Calculated properties

## NbB6 [R-3m]
DFT (r2SCAN) results
incompressibility: 259 GPa

## Ni2Pd3 [P-3m1]
DFT (r2SCAN) results
incompressibility: 182 GPa

## YScO3 [Ibca]
r2SCAN+rVV10 results
incompressibility: 165 GPa

## ScWRu2 [Fm-3m]
DFT-PBEsol results
incompressibility: 242 GPa

## vaterite-type YBO3 [C2/c]
DFT (r2SCAN) results
incompressibility: 176 GPa
observed: bulk modulus 164 GPa (monoclinic pseudo-vaterite, high-pressure powder XRD)

## YThAu2InSn [P-4m2]
DFT (r2SCAN) results
incompressibility: 91 GPa

## Ni3(AsO4)2 [R-3m]
r2SCAN+U results
incompressibility: 161 GPa

## ZrTiMn4 [F-43m]
DFT-PBEsol results
incompressibility: 209 GPa